{"compound": "Mo2S3Se", "space_group": "Pm", "system": "sheet, 2 layers", "method": "HSE06@PBE", "computed lowest direct bandgap [eV]": 2.024}
{"compound": "CdF2", "system": "(111) film, about 10 Å thick", "method": "GGA-PBEsol", "computed lowest direct bandgap [eV]": 3.269}
{"compound": "2H-SnS2", "method": "LDA (VWN)", "computed lowest direct bandgap [eV]": 1.474, "experimental value": "smallest direct gap = 2.88 eV (optical measurement)"}
{"compound": "ScAlSb2", "space_group": "R3m", "system": "(11-20) surface, 6.7 Å film", "method": "HSE", "remark": "doubtful: the cell's symmetry or starting geometry may have kept it from a lower structure", "computed lowest direct bandgap [eV]": 0.954}
{"compound": "wurtzite Si0.5Ge0.5", "space_group": "P63mc", "method": "HSE06@PBE", "computed lowest direct bandgap [eV]": 1.099}
{"compound": "B3BiAsSb", "space_group": "P3m1", "system": "(11-20)-oriented surface, film thickness 7.3 Å", "method": "HSE", "computed lowest direct bandgap [eV]": 1.278}
{"compound": "In2S3", "space_group": "R-3c", "system": "(10-11) surface, 8.2 Å film", "method": "HSE06@PBE", "computed lowest direct bandgap [eV]": 2.227, "experimental value": "bulk In2S3 (β, I41/amd): smallest direct gap = 2.03 eV (300 K, optical)"}
{"compound": "β-Zn2V2O7", "space_group": "C2/m", "method": "PW91", "computed lowest direct bandgap [eV]": 2.221}
{"compound": "NaCl-type MgTe", "system": "(001)-oriented surface, film thickness 14.9 Å", "method": "DFT-LDA", "computed lowest direct bandgap [eV]": 0.779, "experimental value": "bulk MgTe (zincblende, F-43m): band gap = 3.4 eV (direct, low temperature)"}
{"compound": "HfSnO4", "space_group": "P-421m", "system": "(100)-oriented surface, film thickness 7.3 Å", "method": "GGA-PBEsol", "computed lowest direct bandgap [eV]": 2.215}
{"compound": "ordered Hg0.8Zn0.2Te", "space_group": "I-4m2", "system": "(100)-oriented surface, film thickness 9.3 Å", "method": "DFT-LDA", "computed lowest direct bandgap [eV]": 0.744}
{"compound": "TeO2", "space_group": "P43212", "system": "(100)-oriented surface, film thickness 9.6 Å", "method": "GGA-PBE", "computed lowest direct bandgap [eV]": 2.720, "experimental value": "bulk TeO2 (alpha-TeO2 (paratellurite), P41212): smallest direct gap = 3.79 eV (powder, diffuse reflectance spectroscopy)"}
{"compound": "W2Mo2S5Se3", "space_group": "Cm", "system": "sheet, 2 layers", "method": "HSE06@PBE", "computed lowest direct bandgap [eV]": 1.964}
{"compound": "BiSbSeTe2", "space_group": "R3m", "method": "HSE", "remark": "doubtful: the step to a band edge, which was taken from another method's bands, may not hold here", "computed lowest direct bandgap [eV]": 0.204}
{"compound": "CuInTe2", "space_group": "P3m1", "system": "(11-20)-oriented surface, film thickness 8.8 Å", "method": "HSE", "computed lowest direct bandgap [eV]": 0.943, "experimental value": "bulk CuInTe2 (chalcopyrite, I-42d): band gap = 0.98 eV"}
{"compound": "CaHgF4", "space_group": "Cmmm", "method": "HSE06@PBE", "computed lowest direct bandgap [eV]": 4.598}
{"compound": "K2PdCl6", "space_group": "Fm-3m", "method": "r²SCAN", "computed lowest direct bandgap [eV]": 1.364}
{"compound": "In3Ga2P3As2", "space_group": "R3m", "system": "(11-20)-oriented surface, film thickness 6.1 Å", "method": "r²SCAN", "computed lowest direct bandgap [eV]": 0.937}
{"compound": "orthorhombic BaH2", "method": "PBE0", "computed lowest direct bandgap [eV]": 5.133}
{"compound": "Al2CO", "space_group": "P-6m2", "system": "(11-20) surface, 6.9 Å film", "method": "HSEsol", "computed lowest direct bandgap [eV]": 3.540}
{"compound": "Mg3P2", "space_group": "P-3m1", "system": "(11-20)-oriented surface, film thickness 12.4 Å", "method": "GGA-PBEsol", "computed lowest direct bandgap [eV]": 0.919, "experimental value": "bulk Mg3P2 (Ia-3): band gap = 1.6 eV (approximate value)"}
{"compound": "BiSbSe2Te", "space_group": "R3m", "system": "sheet, 2 layers", "method": "HSE", "computed lowest direct bandgap [eV]": 0.679, "experimental value": "bulk BiSbSe2Te (tetradymite solid solution, R-3m): band gap = 0.3 eV (77 K, scanning tunneling spectroscopy)"}
{"compound": "ordered Mg0.5Cd0.5Te", "space_group": "R3m", "system": "(11-20)-oriented surface, film thickness 9.3 Å", "method": "GGA-PBE", "computed lowest direct bandgap [eV]": 1.871}
{"compound": "SnGeO4", "space_group": "P21/c", "method": "HSE06@PBE", "computed lowest direct bandgap [eV]": 2.011}
{"compound": "LiBiCl4", "space_group": "C2/m", "system": "sheet, 3 layers", "method": "HSE06@PBE", "computed lowest direct bandgap [eV]": 4.020}
{"compound": "CdSe", "system": "(10-10)-oriented film, thickness of about 11 Å, with substitution of the outermost Se by S", "method": "HSE", "computed lowest direct bandgap [eV]": 2.238}
{"compound": "Sn3Se2S4", "space_group": "P-1", "system": "2D form, 2 layers thick", "method": "HSE06@PBE", "computed lowest direct bandgap [eV]": 1.952}
{"compound": "MgZrO3", "space_group": "R3c", "system": "(11-20)-oriented surface, film thickness 10.7 Å", "method": "GGA-PBEsol", "computed lowest direct bandgap [eV]": 3.842}
{"compound": "HfSSe", "space_group": "P2/m", "system": "2D form, 2 layers thick", "method": "HSE06@PBE", "computed lowest direct bandgap [eV]": 1.443}
{"compound": "pyrite-type GeO2", "system": "(001)-oriented surface, film thickness 7.1 Å", "method": "GGA-PBE", "remark": "doubtful", "computed lowest direct bandgap [eV]": 1.547, "experimental value": "bulk GeO2 (rutile, P42/mnm): band gap = 4.68 eV"}
{"compound": "1T-HfS2", "method": "HSE06@PBE", "computed lowest direct bandgap [eV]": 2.783}
{"compound": "TaVO5", "space_group": "P21/m", "system": "(010)-oriented surface, film thickness 9.3 Å", "method": "HSE", "computed lowest direct bandgap [eV]": 2.642}